{"formula": "CuPO4", "sg": "Pnma", "xc": "r²SCAN", "cell volume per atom [A^3/atom]": 12.9}
{"formula": "NiS2", "sg": "Pnnm", "xc": "r²SCAN", "cell volume per atom [A^3/atom]": 15.6, "observed": "NiS2 (Pa-3): volume 15.33 Å³/atom (diffraction)"}
{"formula": "CaNi₂Sb (calcium nickel antimonide)", "sg": "#166", "xc": "r²SCAN", "cell volume per atom [A^3/atom]": 19.5}
{"formula": "intermetallic IrIn₂", "sg": "#140", "xc": "r²SCAN", "cell volume per atom [A^3/atom]": 20.1}
{"formula": "C₁₄H₂₀O₃", "sg": "#2", "xc": "r2SCAN+rVV10", "cell volume per atom [A^3/atom]": 8.1}
{"formula": "intermetallic La₂CoGa", "sg": "#11", "xc": "r²SCAN", "cell volume per atom [A^3/atom]": 25.4}
{"formula": "Na₂NpPuCl₈ (sodium neptunium plutonium chloride)", "sg": "#10", "xc": "r2SCAN+U", "cell volume per atom [A^3/atom]": 29.4}
{"formula": "intermetallic Sr₂Au₆Sn₃", "sg": "#189", "xc": "r²SCAN", "cell volume per atom [A^3/atom]": 24.8}
{"formula": "Ta4NbMo", "sg": "C2/m", "xc": "r²SCAN", "cell volume per atom [A^3/atom]": 17.6}
{"formula": "Cu2InSi", "sg": "P21/m", "xc": "r²SCAN", "cell volume per atom [A^3/atom]": 15.7}
{"formula": "ScNi₄B₄ (scandium nickel boride)", "sg": "#137", "xc": "r²SCAN", "cell volume per atom [A^3/atom]": 9.3}
{"formula": "CuFe₂Cl₈ (copper iron chloride)", "sg": "#12", "xc": "r2SCAN+U+rVV10", "cell volume per atom [A^3/atom]": 24.7}
{"formula": "Y₂Ir₂Ge (yttrium iridium germanide)", "sg": "#15", "xc": "r²SCAN", "cell volume per atom [A^3/atom]": 20.1}
{"formula": "intermetallic LaZr₂", "sg": "#63", "xc": "r²SCAN", "cell volume per atom [A^3/atom]": 27.7}
{"formula": "intermetallic Ti₂Nb₅Mo", "sg": "#139", "xc": "r²SCAN", "cell volume per atom [A^3/atom]": 17.5}
{"formula": "RbZnNpS3", "sg": "Cmcm", "xc": "r2SCAN+rVV10", "cell volume per atom [A^3/atom]": 26.4}